DFT results

Formula & Space group & Case & experimental value & Method & Remark & Volume [Å³/atom] \\
\hline
Fe4Co5 & I4/mmm & - & - & MACE-MPA-0 (machine-learned potential) & - & 11.6 \\
ytterbium oxychloride (YbOCl) & R3̄m & -3% axial strain in the [112̄0] direction & - & r2SCAN+D3(BJ) & - & 17.7 \\
ReS₂Se₂Sn & C2/m & - & - & rVV10 & doubtful: it relaxed to a cell whose proportions differ from the given one's by over 8% & 23.3 \\
Al₂HfN₂V & Amm2 & - & - & r²SCAN & - & 12.2 \\
ruthenium tetroxide (RuO₄) & C2/c & - & - & PET-MAD-S 1.6+D3(BJ) (machine-learned potential) & - & 15.2 \\
CuGaIrZn & I4̄m2 & +2.4% (001) biaxial strain & - & r²SCAN & - & 13.5 \\
GaLi₃ & Fm3̄m & - & - & PET-OMat-S (machine-learned potential) & - & 16.0 \\
palladium disulfide (PdS₂) & Pnnm & - & PdS2 (Pbca): volume 18.99 Å³/atom (diffraction) & PBEsol & - & 17.2 \\